Simulation summary

| formula | symmetry | case | theory | remark | result | measured |
|---|---|---|---|---|---|---|
| LaLiGa | P6$_3$/mmc | - | r2SCAN | - | atomic volume 24 Å³ per atom | - |
| TiPt$_2$S$_2$Se$_4$ | P3m1 | at 1.5 GPa | rev-vdW-DF2 | - | theoretical bandgap energy 0.0 eV | - |
| La$_4$CuO$_7$ | C2/m | - | PBEsol | - | DOS within ~0.4 eV of E$_F$ 0.063 states/eV per atom | - |
| V$_2$C | P$\bar{3}$m1 | on the lattice of Ta2C | AM05 | - | DOS within ~0.2 eV of E$_F$ 1.089 states/eV per atom; mean Fermi speed 1.494 10⁵ m/s | - |
| Fe$_{14}$AlPb | Cmmm | - | WC | - | net magnetization 1.8 μ_B/atom | - |
| In3Al2Sb3P2 | C2/m | - | PBEsol | - | atomic volume 23 Å³ per atom | - |
| La$_5$Ag$_4$Cd | P4/mmm | +2% biaxial strain in the (001) plane | MACE-MPA-0 (machine-learned potential) | - | E$_{strain}$ 3.471 meV atom⁻¹; half-trace of the in-plane stress tensor (compression negative) 1.017 GPa | - |
| Y$_3$GaO$_6$ | Cmc2$_1$ | +1.6% uniaxial strain along [100] | r2SCAN | - | E$_{strain}$ 2.212 meV atom⁻¹; σ$_{uniaxial}$ (tensile > 0) 3.550 GPa | - |
| AgCu$_8$ | I4/mmm | - | OFR2 | doubtful: it includes the strain energy of another functional's geometry | enthalpy of formation 0.0 eV/atom | - |
| In$_4$Al$_2$Sb$_3$As$_3$ | P$\bar{4}$m2 | - | PBEsol | without LO-TO splitting | highest-frequency Γ mode without LO–TO splitting 325 cm^-1 | - |
| Co$_2$Pt$_2$NiAl$_5$ | Amm2 | +2.4% uniaxial strain along [010] | SCAN+rVV10 | - | DOS within ~0.2 eV of E$_F$ 0.385 states/eV per atom; spin polarization near the Fermi level -6.66 % | - |
| Cd$_3$Zn$_4$S$_3$Te$_4$ | R3m | - | r2SCAN | - | enthalpy of formation -0.6 eV/atom | - |
| ordered SnS$_{1.5}$Se$_{0.5}$ | P3m1 | +3% biaxial strain in the (0001) plane | r²SCAN+rVV10 | - | hole conductivity effective mass (directional harmonic mean) 0.460 m0 | - |
| ZrAl3-type Pd$_3$In | I4/mmm | +0.5% uniaxial strain along [001] | r2SCAN | - | E$_{strain}$ 0.076 meV atom⁻¹; σ$_{uniaxial}$ (tensile > 0) 0.345 GPa | - |
| TaMoCo$_8$Al$_2$ | P3m1 | - | PBEsol | - | S-wave velocity of the polycrystalline material 3.157 km s⁻¹; θ$_D$^el 464.4 K | - |
| RhGe | P6$_3$mc | - | PBEsol | - | enthalpy of formation 0.1 eV/atom | RhGe (Pnma): formation enthalpy = -113.8 kJ/mol (direct synthesis calorimetry) |
| Co$_2$Ni$_3$Si$_{10}$ | Immm | - | PBEsol | - | atomic volume 13 Å³ per atom | - |
| PtPdSb$_4$ | Imma | - | PBEsol+DMFT | - | largest local d moment surviving at long times in the paramagnet 0.018 μB; max. d-shell μ$_{inst}$ 0.730 μB; quasiparticle mass enhancement factor m*/m$_b$ 1.005 | - |
| Cd$_2$BiPS$_6$ | Cmc2$_1$ | - | PBEsol | - | electron effective mass 0.61 m0 | - |
| Ga4B3As7 | R3m | -2% biaxial strain in the (0001) plane | HSE06 | - | theoretical bandgap energy 1.0 eV | - |
| In$_3$Ag$_2$Co$_2$Sb$_3$ | P3m1 | -2.4% uniaxial strain along [1-100] | PBEsol+DMFT | - | theoretical bandgap energy 0.0 eV | - |
| Ba$_2$PbZr$_2$O$_7$ | I4/mmm | at 10 GPa | r2SCAN | - | hole conductivity effective mass (directional harmonic mean) 1.070 m0 | - |
| OsIn3 | P42/mnm | - | PBEsol | - | hole conductivity effective mass (directional harmonic mean) 0.888 m0; polycrystalline shear modulus in the Voigt-Reuss-Hill approximation 59.24 GPa; Hill-averaged Young's modulus 149.9 GPa; c$_{11}$ 184.3 GPa; c$_{12}$ 72.32 GPa | - |
| Co2Mn2Y | #139 | +1% biaxial strain parallel to (110) | r2SCAN | doubtful | DOS within ~0.4 eV of E$_F$ 0.611 states/eV per atom; largest on-site spin moment 3.469 μB; E$_{strain}$ 2.013 meV atom⁻¹; half-trace of the in-plane stress tensor (compression negative) 2.046 GPa | - |